First-principles data

According to r2SCAN, HgPbSeTe in R3m, no. 160 has an atomic volume of 37.3 Å3/atom.
According to HSE06, GaAlNSb in P3m1, no. 156 has a density of states within about 0.2 eV of the Fermi energy of 0.298 states/eV per atom.
According to r2SCAN, lithium uranate in Cmmm, no. 65 (remark: doubtful) has a me* of 8.86 mₑ.
According to rev-vdW-DF2, NbVBr6 in P-31m has an atomic volume of 27.9 Å3/atom.
According to SOGGA, hexagonal WO3 in P6/mmm (remark: doubtful) has a mh* (harmonic average over directions) of 1.854 mₑ.
According to rMS-RPBEl, Cu4CoAl5 in P4/mmm, no. 123 (remark: doubtful: it includes the strain energy of another functional's geometry) has a formation energy per atom of -0.31 eV per atom.
As measured, Ca2SiO4 (P21/c) has a volume of 12.24 Å³/atom (diffraction). At the r2SCAN level, K2NiF4-type dicalcium silicate shows an atomic volume of 10.6 Å3/atom.
According to r²SCAN+rVV10, VMoB2 in Amm2, no. 38 has a density of states within about 0.2 eV of the Fermi energy of 0.439 states/eV per atom and an average Fermi velocity of 4.627 10⁵ m/s.
At the WC level, Au2ZnSiS3Se in Cm, no. 8 shows a me* of 0.43 mₑ.
According to r²SCAN+D4, C4H9NSe3 in P2_12_12_1, no. 19 has a me* of 1.70 mₑ.
At the r2SCAN level, Sc4TeS2 in Cmcm, no. 63 (+1% equibiaxial strain in (010)) shows a density of states within about 0.4 eV of the Fermi energy of 0.580 states/eV per atom, an energy difference ΔE with respect to the unstrained lattice of 1.436 meV/atom and an average in-plane stress (σxx + σyy)/2 (tensile > 0) of 1.123 GPa.
According to MS0, C2Cl4N3P in Cmcm, no. 63 has a calculated band gap of 4.19 eV.
At the LDA level, CoIn3 in P42/mnm (-0.8% biaxial strain in the (100) plane) shows a density of states within about 0.4 eV of the Fermi energy of 0.461 states/eV per atom.
According to r²SCAN+SOC, Au4In3Sn3Sb2 in R3m (-0.5% biaxial strain in the (0001) plane) has a density of states within about 0.4 eV of the Fermi energy of 0.405 states/eV per atom.
At the PBEsol level, TlInSn2Bi2 in P1, no. 1 (remark: doubtful) shows a density of states within about 0.4 eV of the Fermi energy of 0.476 states/eV per atom.
According to PET-MAD-S 1.6 (machine-learned potential), Sn4PbSe5 in I4/m, no. 87 (+1.2% uniaxial strain parallel to [100]) has an atomic volume of 28.0 Å3/atom.